DFT results

formula	symmetry	functional	energy of formation [eV/atom]	experimental value
GeO2	C2/c	DFT-r2SCAN	-1.73	GeO2 (phase not stated): formation enthalpy -538 kJ/mol (298 K)
Tm4As3S3	P4mm	DFT-r2SCAN	-1.87	-
Sr5Cu2O8	P4/mnc	r²SCANh	-2.07	-
Zn2In3	I-43d	DFT-r2SCAN	0.17	-
MgNb2O6	P42/mnm	DFT-r2SCAN	-2.97	MgNb2O6 (Pbcn): formation enthalpy -2576 kJ/mol (powder, DSC heat of reaction of MgO with Nb2O5)
ReGa2Ge	P4_2/mnm	DFT-r2SCAN	-0.08	-
AgBiTe2	R-3m	r²SCAN+rVV10	-0.18	-
K3BaHf2W2O12	P-4m2	DFT-r2SCAN	-2.88	-
Mg2Pd3O8	C2/m	r²SCAN+rVV10	-1.30	-
Sn2As2S5	P-3m1	DFT-r2SCAN	-0.16	-
Cu2GeTe3	Pnma	DFT-r2SCAN	-0.06	Cu2GeTe3 (phase not stated): formation enthalpy -92 kJ/mol (298 K, EMF)
In3S4	C2/m	DFT-r2SCAN	-0.70	-
CaThV2O8	I-4	r²SCAN+U	-3.14	-
Na2S3	Pnma	r²SCAN+rVV10	-0.83	Na2S3 (phase not stated): formation enthalpy -103.4 kcal/mol (298 K)
ordered KIn0.75Al0.25P	Pm	DFT-r2SCAN	-0.55	-
MgBe2S3	I-4m2	DFT-HSE06	-1.25	-
Th2Si	I4/mcm	DFT-r2SCAN	-0.55	-
CsCdAs	P6_3/mmc	r²SCAN+rVV10	-0.53	-
GdCuO2	R-3m	DFT-r2SCAN	-2.50	-
GdYH2O2	P-4m2	DFT-r2SCAN	-2.45	-
La2Si2O7	C2/m	DFT-r2SCAN	-3.43	-
WB3As5	P6_3mc	DFT-r2SCAN	-0.06	-
SrAl2C2	P-3m1	DFT-r2SCAN	-0.22	-
Cs2Se6O12(SeO4)	P3	DFT-r2SCAN	-0.89	-
NaBeP	P4/nmm	r²SCAN+rVV10	-0.56	-
In14O15	Cm	DFT-r2SCAN	-1.55	-
Be2GeB2O7	Imm2	DFT-r2SCAN	-2.43	-
CeAl	Pm-3m	DFT-r2SCAN	-0.35	CeAl (Cmcm): formation enthalpy -92 kJ/mol (give or take 0.031, at 300 K, by direct isoperibol calorimetry)
Cu3Ag3Sn4Si6P12	C2	DFT-HSE06	-0.16	-
AcCdGa3	I-4m2	DFT-r2SCAN	-0.51	-
CuAlS2	P4_12_12	DFT-HSE06	-0.94	-
BaAl2Ge2	I4/mmm	DFT-r2SCAN	-0.48	-